| Compound | Symmetry | System | measured | Theory | Remark | Result |
|---|---|---|---|---|---|---|
| tetragonal ordered Zr₀.₅Ti₀.₅N | #123 | under biaxial strain of -1% in the (110) plane | - | DFT-PBEsol | - | a 3.110 Å; c-axis length 4.356 Å; ρ_calc 6.586 g cm⁻³; average distance from each atom to its closest neighbor 2.178 Å; min. Zr–1NN distance 2.178 Å; largest Zr–ligand distance in the first coordination shell 2.214 Å |
| tetragonal tin difluoride | #92 | - | - | DFT-HSE06 | - | theoretical smallest valence-to-conduction band gap at the same k-point 4.959 eV |
| orthorhombic Cs₂Pb₂Cl₃I₃ | #25 | - | - | DFT-PBE | - | formation energy from the elements -1.34 eV per atom |
| tetragonal ordered CdSe₀.₅Te₀.₅ | #115 | - | - | B3LYP | - | theoretical smallest valence-to-conduction band gap at the same k-point 1.567 eV |
| cubic CoPd | #221 | - | - | SevenNet-l3i5 (machine-learned potential) | - | formation energy from the elements 0.15 eV per atom |
| hexagonal WO3 | P6/mmm | - | - | DFT-PBEsol | doubtful: it includes the strain energy of another functional's geometry | ΔE relative to P4̄21m 32.82 meV per atom |
| orthorhombic Ba₂InCrO₅ | #46 | - | - | PBE+U | - | total magnetic moment per atom 0.00 μB per atom |
| trigonal GeBiSb₃Te₇ | #156 | - | - | DFT (LDA) | - | formation energy from the elements -0.13 eV per atom |
| tetragonal Cu₂CaSnSe₄ | #121 | - | - | DFT-HSE06 | - | theoretical smallest valence-to-conduction band gap at the same k-point 1.401 eV |
| SiC | P3m1 | +2.25% shear strain between [0001] and [1-100] | - | DFT (LDA) | - | E(ε) − E(0) 2.637 meV per atom; shearing stress (τ) 3.706 GPa |
| rhombohedral MgBeZn₂S₄ | #160 | - | - | PET-MAD-S 1.6 (machine-learned potential) | - | formation energy from the elements -1.19 eV per atom |
| MoTiSTe3 | P3m1 | - | - | DFT (LDA) | - | theoretical bandgap energy 0.00 eV |
| trigonal Al₃PAs₂ | #156 | - | - | DFT-r2SCAN | - | mean atomic volume 22.1 Å³/atom |
| orthorhombic CoAg₂Ni | #25 | under 12 GPa | - | DFT-PBE | - | total magnetic moment per atom 0.52 μB per atom |
| monoclinic V₃PtSi₄ | #6 | - | - | DFT-PBEsol | - | ρ_calc 7.234 g cm⁻³; average distance from each atom to its closest neighbor 2.430 Å; a 4.739 Å; b lattice parameter 3.979 Å; c-axis length 5.612 Å; conventional-cell β 93.18 deg |
| orthorhombic silver copper selenide | #63 | under 20 GPa | - | DFT-HSE06 | - | theoretical bandgap energy 0.00 eV |
| monoclinic ordered Hf₀.₂₅Ti₀.₇₅O₂ | #6 | under biaxial strain of +2% in the (001) plane | - | GW (G₀W₀@PBE) | - | theoretical smallest valence-to-conduction band gap at the same k-point 5.007 eV |
| orthorhombic RuIrPtNi | #47 | - | - | SevenNet-0 (machine-learned potential) | - | lowest optical phonon frequency at Γ (imaginary shown as negative) 39.16 cm⁻¹ |
| Sc5GaN6 | P-3m1 | - | - | DFT-PBEsol | - | lowest optical phonon frequency at Γ (imaginary shown as negative) 93.80 cm⁻¹ |
| tetragonal MnZn₃ | #123 | under biaxial strain of -0.8% in the (001) plane | unstrained MnZn3 (Pm-3m): volume 14.38 Å³/atom (diffraction) | DFT-PBE | - | mean atomic volume 13.7 Å³/atom |
| trigonal Ga₃P₂Sb | #156 | - | - | DFT-r2SCAN | - | mean atomic volume 22.9 Å³/atom |
| monoclinic GaAlO₃ | #8 | uniaxial strain ε = +1.5% along [001] | GaAlO3 (alloy, R-3c): band gap 6.45 eV (film, XPS energy-loss onset) | HSE06@PBE | - | theoretical bandgap energy 4.90 eV |
| hexagonal CoZn | #187 | - | - | DFT-PBEsol | - | electronic density of states near the Fermi level (within about 0.2 eV) 1.124 states/eV per atom; average Fermi velocity 2.639 10⁵ m/s; spin polarization around the Fermi energy -60.88 %; largest local magnetic moment (spin contribution) 1.347 Bohr magnetons |
| hexagonal TaW₂Mo₂C₅ | #187 | ordering with P6̄m2 symmetry, 13% of pairs unlike | - | PET-MAD-S 1.6 (machine-learned potential) | - | bulk modulus K 292 GPa |
| orthorhombic LaGeNO₂ | #24 | - | - | SevenNet-l3i5 (machine-learned potential) | - | formation energy from the elements -1.81 eV per atom |
| Zn2Sc2O5 | P63/mmc | -0.75% biaxial strain in the (11-20) plane | - | rigid-ion Morse (force field) | - | E(ε) − E(0) 0.841 meV per atom; average in-plane normal stress (+ tensile, − compressive) -1.427 GPa |
| tungsten(IV) selenide | - | two-dimensional (2D) nanosheet, uniaxial ΔL/L0 = +6% along the in-plane direction orthogonal to a shortest lattice vector | - | WC | - | theoretical bandgap energy 0.00 eV |
| trigonal SnSeTe | #164 | - | - | r2SCAN+D3(BJ) | - | ρ_calc 6.238 g cm⁻³; average distance from each atom to its closest neighbor 2.866 Å; a 3.964 Å; c-axis length 12.73 Å; average distance from the Sn site to its 6 nearest neighbors 3.006 Å |
| tetragonal CaSrHf₂O₆ | #123 | - | - | revPBE | doubtful: it includes the strain energy of another functional's geometry | formation energy from the elements -3.15 eV per atom |
| ScAlO3 | R32 | -0.75% biaxial strain in the (10-10) plane | - | DFT (LDA) | - | theoretical bandgap energy 4.20 eV |
| monoclinic MgRuO₃ | #15 | - | - | DFT-PBE | - | closest interatomic contact involving ruthenium 1.918 Å |
| monoclinic Nb₅VN₃ | #8 | - | - | DFT-PBE | - | min. Nb–1NN distance 2.129 Å; largest Nb–ligand distance in the first coordination shell 2.208 Å |